DFT results

[r2SCANh] chalcopyrite CdSnAs2 (I-42d): heat of formation = -0.2 eV/atom; vs measured: formation enthalpy = -60.7 kJ/mol
[rVV10] KTaO3 (Pm-3m): heat of formation = -2.9 eV/atom; vs measured: formation enthalpy = -1408 kJ/mol (perovskite, powder, calorimetry)
[hybrid DFT (HSE06)] monoclinic LaPO4: heat of formation = -3.2 eV/atom; vs measured: formation enthalpy = -1994 kJ/mol, or -3.445 eV/atom (powder, 298 K, oxide melt solution calorimetry)
[r2SCAN+D3] hexagonal FeGe (P6/mmm): heat of formation = 0.0 eV/atom
[hybrid DFT (HSE06)] YLF (LiYF4): heat of formation = -3.9 eV/atom
[revPBE+D3] B1 SrSe: heat of formation = -2.1 eV/atom; vs measured: formation enthalpy = -406 kJ/mol (298.15 K)
[r2SCAN, corrected for spin-orbit coupling] ReSi (P213): heat of formation = -0.3 eV/atom; vs measured: formation enthalpy = -52.7 kJ/mol, or -0.273 eV/atom (298 K)
[vdW-DF2] shandite Co3Sn2S2: heat of formation = -0.2 eV/atom
[r2SCANh] rutile GeO2 (P42/mnm): heat of formation = -1.8 eV/atom; vs measured: formation enthalpy = -2.0045 eV/atom (crII, 298.15 K)
[optB88-vdW] TmIn3 (Pm-3m): heat of formation = -0.4 eV/atom
[HSE06, corrected for spin-orbit coupling] CsInTe2 (C2/c): heat of formation = -0.9 eV/atom
[rev-vdW-DF2] TlGaTe2 (I4/mcm): heat of formation = -0.4 eV/atom